crystal & space group & case & method & remark & calculated smallest direct gap [eV] & measured \\
\hline
HgLi2Te2 & I4/mmm & - & rMGGAC & - & 1.059 & - \\
CuAlSTe & Cc & +3% biaxial strain in the (001) plane, other dimensions held & v2-sregTM & - & 1.346 & - \\
GaHgBr4 & P-1 & at 3 GPa & evGW0@PBEsol & - & 4.126 & - \\
chalcopyrite CdGeAs2 & - & at 2 GPa & HISS+SOC & - & 1.037 & CdGeAs2 (I-42d) at ambient pressure: band gap = 0.53 eV \\
Bi4P2S3 & P-3m1 & on the lattice of Bi4As2S3 & sX-LDA & - & 0.833 & - \\
WLi2O4 & Fd-3m & - & HSE06 hybrid DFT & - & 6.258 & - \\
Mg5SeTe4 & I-4m2 & -3% biaxial strain in the (001) plane & HSE06 hybrid DFT & - & 3.017 & - \\
Zn3PbS4 & P-43m & - & GW (G₀W₀@HSE06) & - & 2.931 & - \\
CaSbO2Cl & P21/m & +2% biaxial strain in the (001) plane & DD-r²SCANH+SOC & - & 6.008 & - \\
Ca2CO4 & Pnma & on the lattice of Ca2SiO4 & HSE06 hybrid DFT & - & 5.066 & - \\
Zn3MgS4 & P-43m & - & HSE06 hybrid DFT & - & 3.522 & Zn0.75Mg0.25S (alloy, P63mc): band gap = 3.95 eV (film, 300 K, optical transmission) \\
Ca5SSe4 & Immm & - & GW (G₀W₀@r²SCAN) & doubtful: differences from other cells or methods may come from unequal k-meshes, smearings or other settings & 3.961 & - \\
Tl2CaI4 & C2/m & -3.6% uniaxial strain along [010], other dimensions held & evGW0@PBEsol & - & 3.942 & - \\
cubic double perovskite NbAlSr2O6 & - & - & DFT (PBEsol) & - & 3.031 & - \\
ScAl3N4 & Amm2 & - & HSE06 hybrid DFT & - & 4.387 & - \\
HfSnK2Se4 & P2/m & +2.25% shear strain between [100] and [010] & HSE06 hybrid DFT & - & 0.789 & - \\